Computed values

With PET-OMat-S (machine-learned potential), we obtain for WRu3 (Pm-3m) (on the lattice of NbRu3) a bulk modulus B_0 of 257 GPa. With MACE-MPA-0 (machine-learned potential), we obtain for tantalum diboride (P63/mmc) a bulk modulus B_0 of 338 GPa. When TaB2 (AlB2-type hexagonal, P6/mmm) is measured, the bulk modulus is 336.3 GPa (powder, equation of state from high-pressure X-ray diffraction). With PET-OMat-S (machine-learned potential), we obtain for Hf3CN2 (Immm) a bulk modulus B_0 of 248 GPa. Calculations on face-centered cubic titanium with DFT (r2SCAN) yield a bulk modulus B_0 of 112 GPa. Experimentally, Ti (P63/mmc) has a bulk modulus of 105 GPa (polycrystal, 298 K). With DFT (PBEsol), we obtain for Se5 Te1 Zn6 (P3m1) a bulk modulus B_0 of 62 GPa. With PET-OMat-S (machine-learned potential), we obtain for Cu1 Sb2 Sn1 (R3m) a bulk modulus B_0 of 44 GPa. Calculations on C1 N4 Zr5 (R-3m) with PET-MAD-S 1.6 (machine-learned potential) yield a bulk modulus B_0 of 214 GPa. With MACE-MPA-0 (machine-learned potential), we obtain for IrWO5 (Amm2) a bulk modulus B_0 of 159 GPa. With DFT (r2SCAN), we obtain for Sn2PbSi5 (P-42m) (on the lattice of Sn2GeSi5) a bulk modulus B_0 of 94 GPa. With PET-OMAD-S (machine-learned potential), we obtain for Ge3 S1 Te2 (I4/mmm) a bulk modulus B_0 of 54 GPa. With MACE-MPA-0 (machine-learned potential), we obtain for As1 B2 Sb1 (P-4m2) a bulk modulus B_0 of 129 GPa. Calculations on hexagonal Na3P (P63/mmc) with PET-OMAD-S (machine-learned potential) yield a bulk modulus B_0 of 25 GPa. Experimentally, it has a bulk modulus of 26.5 GPa (hexagonal Na3As-type, powder, 300 K, XRD pressure-volume data). With MACE-MPA-0+D3(BJ) (machine-learned potential), we obtain for Hf1 Pt1 S2 Se2 (P2/m) a bulk modulus B_0 of 44 GPa. With PET-OMat-S (machine-learned potential), we obtain for MnGeS2 (C2/m) a bulk modulus B_0 of 62 GPa. Calculations on Li3Ag5O4 (C2/m) with DFT (PBEsol) yield a bulk modulus B_0 of 54 GPa. Calculations on LiAg2Sn (Fm-3m) (on the lattice of LiPd2Sn) with BLYP yield a bulk modulus B_0 of 108 GPa.